Calculated properties

SrLaMgTaO6 (Pc) | r²SCAN+rVV10 | density 6.97 g/cm³ | energy above competing phases -11 meV/atom | cohesive energy 6.81 eV/atom
tetragonal Dy3Al4 (#115) | r2SCAN | width of the hyperbolic range of photon energy 0.00 eV | chroma C* 2 | lightness L* 76.9 | redness a* 1 | yellowness b* 2 | least plasma energy over polarisations 2.84 eV
orthorhombic MgSn2O3 (#63) | HSE06+D3 | theoretical least direct gap 1.50 eV | theoretical band gap with spin-orbit coupling 1.13 eV | density 5.61 g/cm³ | energy above competing phases 154 meV/atom
orthorhombic KGd2CuS4 (#63) | r2SCAN | formation energy -1.90 eV/atom
orthorhombic TbWFe11 (#44) | r2SCAN | density 9.16 g/cm³ | energy above competing phases 59 meV/atom | states at Fermi level 0.62 per eV per atom
trigonal CoAs2O6 (#162) | Boltzmann equation in r²SCAN+U (remark: without scattering by spins) | ratio of the best direction's lattice thermal conductivity to the worst's at 300 K by the Boltzmann equation in r2SCAN+U 1.92 | lattice thermal conductivity in its worst direction at 300 K by the Boltzmann equation in r2SCAN+U 12.42 W/(m K) | mean lattice thermal conductivity at 300 K by the Boltzmann equation in r2SCAN+U 20.00 W/(m K) | mean lattice thermal conductivity in r2SCAN+U at 300 K in grains of 50 nm 9.8 W/(m K)
triclinic CoSb(PO4)2 (#2) | r²SCAN+U+rVV10 | formation energy -2.03 eV/atom
thortveitite-type In2Ge2O7 (C2/m) | HSE06 | theoretical least direct gap 3.86 eV | theoretical band gap with spin-orbit coupling 3.86 eV; vs lab value: band gap = 4.43 eV
Ni2Mo3O8 (P63mc) | r²SCAN+U (remark: the magnetic order is undecided) | net magnetic moment 0.31 μB/atom
orthorhombic Ba2Si5N8 (#31) | r²SCAN+rVV10 | bulk modulus 176 GPa
tetragonal Fe3Ir4 (#139) | r2SCAN | shear modulus 139 GPa | Young's modulus 353 GPa
orthorhombic Sr3AlP3 (#64) | r²SCAN+rVV10 | density 3.43 g/cm³ | energy above competing phases -42 meV/atom | cohesive energy 4.15 eV/atom
monoclinic Ca2AlTaO6 (#14) | r2SCAN | net magnetic moment 0.00 μB/atom
tetragonal Ag5Te3 (#140) | r²SCAN+rVV10 | shear modulus 16 GPa | Young's modulus 42 GPa
ScTaRu2 (Fm-3m), (211) surface | PBEsol | surface energy 2.84 J/m2
Cu2MnTi3Se8 (R-3m) | r2SCAN | formation energy -1.01 eV/atom
cubic Ca3ZnO(2 1 1) surface (#221) | r2SCAN | surface energy 0.80 J/m2
ferroelectric LiTaO3 | Boltzmann equation in r²SCAN | share of the lattice thermal conductivity that is tunnelling between modes at 300 K by the Boltzmann equation in r2SCAN 6.00 % | ratio of the best direction's lattice thermal conductivity to the worst's at 300 K by the Boltzmann equation in r2SCAN 1.40 | lattice thermal conductivity in r2SCAN at 300 K in the worst direction 5.92 W/(m K) | mean width of the phonons, as a share of their frequency, at 300 K by the Boltzmann equation in r2SCAN 2.60 % | mean lattice thermal conductivity at 300 K by the Boltzmann equation in r2SCAN 6.71 W/(m K); vs lab value: thermal conductivity = 4.4 W/(m K) (298 K)
monoclinic La8Ru3Ir2 (#12) | r2SCAN | volume 30.1 Å³/atom
triclinic IrAs2 (#2) | r²SCAN+D4 | net magnetic moment 0.00 μB/atom
tetragonal AcMgPb (#139) | Meep, on r²SCAN | wire-grid extinction ratio at 365 nm 32.6 dB | wire-grid transmittance at 365 nm 67 %
Sr4Ti5Si4O22 (C2/m), gap: HSE06, wavelength: 633, pitch: 285, height: 316 | an index that was given by hand (remark: with an index that was given by hand) | efficiency of a flat lens's zone at 633 nm 28 % | film's refractive index n at 633 nm 2.05 | film's extinction coefficient k at 633 nm 0.00
orthorhombic Pd5Ga2Ge (#55) | r2SCAN | mean ε2 of the transitions between bands from 800 to 2500 nm 41.6 | mean absorption of a small sphere in water from 700 to 1350 nm 6.1 μm² per μm³ | mean absorption of a small sphere in water from 400 to 700 nm 21.1 μm² per μm³
rhombohedral HgGaSbTe (#160), temperature: 300, mass of: Hg, mass: 112.4 | Boltzmann equation in r²SCAN+rVV10, with Hg's mass set to 112.4 (remark: without scattering by electrons) | lattice thermal conductivity along b at 300 K by the Boltzmann equation in r2SCAN, with one element's mass changed 2.42 W/(m K) | lattice thermal conductivity along c at 300 K by the Boltzmann equation in r2SCAN, with one element's mass changed 1.67 W/(m K)
tetragonal Hg3BeS4 (#121) | r²SCAN+rVV10 | shear modulus 21 GPa | Young's modulus 57 GPa
rhombohedral Rb3CuSe2 (#167) | HSE06 | theoretical least direct gap 2.85 eV
orthorhombic Y2SeS2 (#71) | r²SCAN's bands fitted to HSE06's (with spin-orbit coupling) | band gap of the bands used, in HSE06 with spin-orbit coupling 2.57 eV
WS2 (P63/mmc) | a model fitted to full electron-phonon transport (PBEsol, on bands fitted to HSE06's) | best power factor with holes, as a mean over directions, by a model fitted to full matrix elements 51 μW/(cm K²)
monoclinic CeVO4Cl (#12) | r²SCAN+U | net magnetic moment 0.00 μB/atom
rhombohedral As2Te2Se (#166) | r²SCAN+rVV10 | volume 26.7 Å³/atom
cubic CsAlO2 (#227), no spin | r2SCAN | volume 16.8 Å³/atom; vs lab value: CsAlO2 (Fd-3m): volume = 16.60 Å³/atom (diffraction)
triclinic Ba3Ge2B6O16 (#2) | HSE06 | theoretical band gap 6.25 eV